[DFT (r2SCAN)] UVN2 (space group Pnma): B0 = 217 GPa
[r2SCAN+rVV10] hannayite ((NH4)2Mg3(HPO4)4·8H2O): B0 = 52 GPa
[r2SCAN+rVV10] Ba2ScAlTe5 (space group Cmc21): B0 = 34 GPa
[DFT (r2SCAN)] TaRhIrZn (space group I-4m2): B0 = 256 GPa
[DFT (r2SCAN)] SrTi(PO4)2 (space group C2/c): B0 = 75 GPa
[r2SCAN+rVV10] SrRhSn (space group P4/nmm): B0 = 57 GPa
[DFT (r2SCAN)] scheelite-type neodymium arsenate: B0 = 149 GPa
[DFT (r2SCAN)] MnRh5Pd2 (space group I4/mmm): B0 = 225 GPa
[DFT (r2SCAN)] La3Ni2Pt7 (space group R-3m): B0 = 162 GPa
[DFT (r2SCAN)] ZrPdSi3 (space group P2/m): B0 = 143 GPa
[DFT (r2SCAN)] Y6Ni2N (space group P2_1/c): B0 = 66 GPa
[r2SCAN+rVV10] half-Heusler CePdBi: B0 = 81 GPa
[DFT (r2SCAN)] Zr5Pd (space group P4/mmm): B0 = 104 GPa
[DFT (r2SCAN)] Ba6Rh2PdAu (space group R3): B0 = 26 GPa
[DFT (r2SCAN)] Na3In3SnS8 (space group R-3m): B0 = 46 GPa
[r2SCAN+rVV10] C7H4N3OTl (space group P-1): B0 = 16 GPa
[DFT (r2SCAN)] Ca2Pt3InGe4 (space group P-4m2): B0 = 103 GPa
[DFT (r2SCAN)] HfTaMo4 (space group Cmmm): B0 = 223 GPa
[DFT (r2SCAN)] FeCo (space group Fd-3m): B0 = 198 GPa [experiment: FeCo (Pm-3m): bulk modulus 188 GPa (300 K)]
[DFT (r2SCAN)] TaNb12Sn3 (space group Pmmm): B0 = 174 GPa
[DFT (r2SCAN)] orthorhombic LuGaO3: B0 = 208 GPa
[DFT (r2SCAN)] BaPd4Si2 (space group P4_2/mnm): B0 = 114 GPa
[DFT (r2SCAN)] La2MoO6 (space group I41/acd): B0 = 104 GPa
[DFT (r2SCAN)] YCo2Cu (space group R3m): B0 = 106 GPa